DFT results

Task: estimate the PBEsol result for In3Al3Sb3PAs2 (space group Cm).
Answer: calculated electronic band gap 0.0 eV

Q: What does revPBE give for a (001) film of Sc2InN3 (≈10-Å-thick layer, film plane {110} in the underlying cubic frame, outermost Sc exchanged for Y)?
A: The calculated electronic band gap is 0.7 eV.

Task: estimate the HSE06@PBE result for zinc blende GaAs (space group F-43m).
Answer: calculated electronic band gap 0.8 eV
When GaAs (F-43m) is measured, the band gap is 1.43 eV (zincblende).

Task: estimate the PBE0@PBE result for K3SbS4 (space group I-43m).
Answer: calculated electronic band gap 4.1 eV

Task: estimate the GW (G0W0 from PBE) result for zinc blende AlAs (space group F-43m).
Answer: calculated electronic band gap 2.0 eV
In the lab, it shows a band gap of 2.16 eV (approximate).

Task: estimate the HSE06 result for ZrSnGeSiO8 (space group Imm2).
Answer: calculated electronic band gap 3.8 eV

Q: What does LDA give for ordered Bi2S0.5Se2.5 (space group C2/m)?
A: The calculated electronic band gap is 0.0 eV.

Task: estimate the GW (G0W0 from PBE) result for InGaO3 (space group R3c).
Answer: calculated electronic band gap 3.1 eV
Experiment gives InGaO3 (β-Ga2O3 type, C2/m) a band gap of 3.3 eV (approximate).

Q: What does GW (G0W0 from PBE) give for ordered AlSb0.75As0.25 (space group P-43m)?
A: The calculated electronic band gap is 1.3 eV.

Task: estimate the PBE0@PBE result for cubic CsO4Cl(001) (space group F-43m) (slab thickness = 4.0 Å).
Answer: calculated electronic band gap 7.8 eV

Task: estimate the HSE06@PBE result for a sheet of β-GaS (space group P63/mmc) (2L).
Answer: calculated electronic band gap 2.8 eV
In the lab, GaS (2H hexagonal, P63/mmc) shows a band gap of 2.7 eV (few layers, 5 layers, spectroscopic imaging ellipsometry).

Q: What does PBE give for a (0001) film of MgTiO3 (film thickness ~9 Å)?
A: The calculated electronic band gap is 3.7 eV.

Task: estimate the HSEsol result for a sheet of ScFeCl6 (space group R3) (2L).
Answer: calculated electronic band gap 3.0 eV

Q: What does HSE06@PBE give for the (11-20) surface of Al2PAs (space group P3m1) (7.8 Å film)?
A: The calculated electronic band gap is 2.5 eV.

Task: estimate the PBEsol+D3(BJ) result for cubic InP(110) (space group F-43m) (slab thickness = 4.2 Å).
Answer: calculated electronic band gap 1.7 eV
In experiments on bulk InP (cubic (-43m), F-43m), the band gap is 1.35 eV.

Task: estimate the PBEsol result for FePt2Ni(110) (space group Pmmm) (slab thickness = 6.5 Å).
Answer: calculated electronic band gap 0.0 eV

Q: What does revPBE give for β-tin-type InSb(100) (space group I-4m2) (slab thickness = 17.9 Å)?
A: The calculated electronic band gap is 0.0 eV.
As measured, bulk InSb (cubic, F-43m) has a band gap of 0.18 eV (300 K).

Q: What does rev-vdW-DF2 give for Hf3CN2(110) (space group I4/mmm) (slab thickness = 9.2 Å)?
A: The calculated electronic band gap is 0.0 eV.

Q: What does PBE give for fcc Pt(111) (slab thickness = 6.9 Å)?
A: The calculated electronic band gap is 0.0 eV.
In the lab, bulk Pt (Fm-3m) shows a band gap of 0 eV (a metal, no gap).

Task: estimate the LDA result for Li2TaNbO6 (space group R3).
Answer: calculated electronic band gap 3.5 eV

Q: What does PBE0@PBE give for 2H-Si?
A: The calculated electronic band gap is 1.5 eV.
Experiment gives it a band gap of 1.2 eV (4-layer polytype, optical transmission).

Task: estimate the WC result for hexagonal LaCl3.
Answer: calculated electronic band gap 3.8 eV
In experiments on LaCl3 (P63/m), the band gap is 7.0 eV.

Task: estimate the PBE result for a sheet of HfTiTe3Se.
Answer: calculated electronic band gap 0.0 eV

Q: What does HSE06@PBE give for the (100) surface of Pb2SSe (space group P4/nmm) (6.4 Å film)?
A: The calculated electronic band gap is 1.1 eV.
When bulk PbS0.5Se0.5 (alloy, Fm-3m) is measured, the band gap is 0.33 eV (300 K).

Q: What does LDA give for the (11-20) surface of AuPdSn2 (space group P-3m1) (4.2 Å film)?
A: The calculated electronic band gap is 0.0 eV.

Q: What does PBE+D3(BJ) give for a sheet of BiSbSe3 (space group R3m) (3 layers)?
A: The calculated electronic band gap is 0.3 eV.

Task: estimate the HSE06 result for galena (PbS) (space group Fm-3m).
Answer: calculated electronic band gap 0.8 eV
When it is measured, the band gap is 0.42 eV (300 K).

Q: What does PBE give for Cs4BiNbBr3Cl9 (space group Cm)?
A: The calculated electronic band gap is 0.6 eV.

Q: What does HSE06@PBE give for KH2OBr3 (space group Pc)?
A: The calculated electronic band gap is 3.5 eV.

Q: What does PW91 give for CoPtGeSi(100) (space group Pmn21) (slab thickness = 3.5 Å)?
A: The calculated electronic band gap is 0.0 eV.

Task: estimate the optB88-vdW result for Nb3W3C5 (space group Cm).
Answer: calculated electronic band gap 0.0 eV

Q: What does HSE03 give for B-type Sc2O3 (space group C2/m)?
A: The calculated electronic band gap is 5.0 eV.
As measured, Sc2O3 (Ia-3) has a band gap of 5.7 eV.